With DFT-r2SCAN, we obtain for ordered Ga₂S₁.₅Te₁.₅ in Immm a distance from S to its farthest first-shell neighbor of 2.794 Å.

With DFT-PBEsol, we obtain for a 2D sheet of C1 Ge2 O2 (in-plane εxx = εyy = -1.5%) an electron affinity of 5.78 eV.

Calculations on C4 Mg1 Os2 Zr1 in P4mm ((110) plane strained biaxially by +1%) with DFT-PBE yield a volume of 12.4 Å³ per atom.

With GW (G0W0@PBE), we obtain for ordered Cs₀.₅K₀.₅Br in P3̄m1 ((0001) plane strained biaxially by +1.5%) a computed direct band gap of 6.663 eV.

Calculations on Sr2Mn2ZnBi3 in I4mm with DFT-PBEsol yield a cell parameter a of 4.501 Å, a c lattice constant of 21.66 Å, a ρ of 7.398 g/cm3 and a nearest-neighbor distance averaged over all atoms of 2.928 Å.

With PET-OMat-S+D3(BJ) (machine-learned potential), we obtain for AgInSeS in I212121 a volume of 25.9 Å³ per atom.

With EAM (force field), we obtain for Fe2CoPd in Cmmm a softest optical mode frequency at q = 0 (negative if unstable) of 83.01 cm-1.

With DFT-PBE, we obtain for C1 Pb1 Sn1 Ti1 in P3m1 a cell parameter a of 3.503 Å, a c lattice constant of 8.084 Å, a ρ of 7.459 g/cm3 and a nearest-neighbor distance averaged over all atoms of 2.286 Å.

In experiments on Ba1 Ga2 H2 (P-3m1), a = 4.529, c = 4.899 Å. Calculations on Ba1 Ga2 H2 in P3̄m1 with DFT-r2SCAN yield a cell parameter a of 4.514 Å, a c lattice constant of 4.958 Å and a ρ of 5.293 g/cm3.

Calculations on C2 Si2 Sn1 Ti1 in P3m1 with TPSS yield a density of states within about 0.2 eV of the Fermi energy of 0.396 states/eV per atom and a maximum site-projected spin moment of 0.290 μB.

With CHGNet 0.3.0 (machine-learned potential), we obtain for Fe1 Ni1 O2 in C2/m (under uniaxial strain of -2.25% in the [010] direction) (remark: doubtful: it relaxed to a cell whose proportions differ from the given one's by over 8%) a volume of 9.8 Å³ per atom.

As measured, unstrained RbI (rocksalt, Fm-3m) has a band gap of 6.1 eV. Calculations on CsCl-type RbI in Pm-3m (+1% biaxial strain in the (001) plane) with RPBE yield a computed direct band gap of 3.479 eV.

With DFT-PBE, we obtain for ordered W₀.₅Mo₀.₅N in P3m1 a density of states within about 0.4 eV of the Fermi energy of 0.696 states/eV per atom.

In the lab, unstrained CuScO2 (3-layer polytype, R-3m) shows an optical gap of 3.88 eV (powder, UV-vis absorption spectra). With GLLB-SC, we obtain for 2H-copper scandium oxide in P6₃/mmc ((0001) plane strained biaxially by -3%) a computed energy gap of 4.24 eV.

With DFT-PBEsol, we obtain for MoTi7N8 in P2/m a ρ of 6.018 g/cm3, a nearest-neighbor distance averaged over all atoms of 2.093 Å, a cell parameter a of 5.170 Å, a b-axis length of 2.980 Å, a c lattice constant of 9.882 Å and an angle between the a and c axes of the conventional cell of 100.2 deg.

Calculations on C1 Mo2 N2 Nb1 in Pm ((001) plane strained biaxially by -2.4%) with DFT-PBEsol yield a volume of 10.7 Å³ per atom.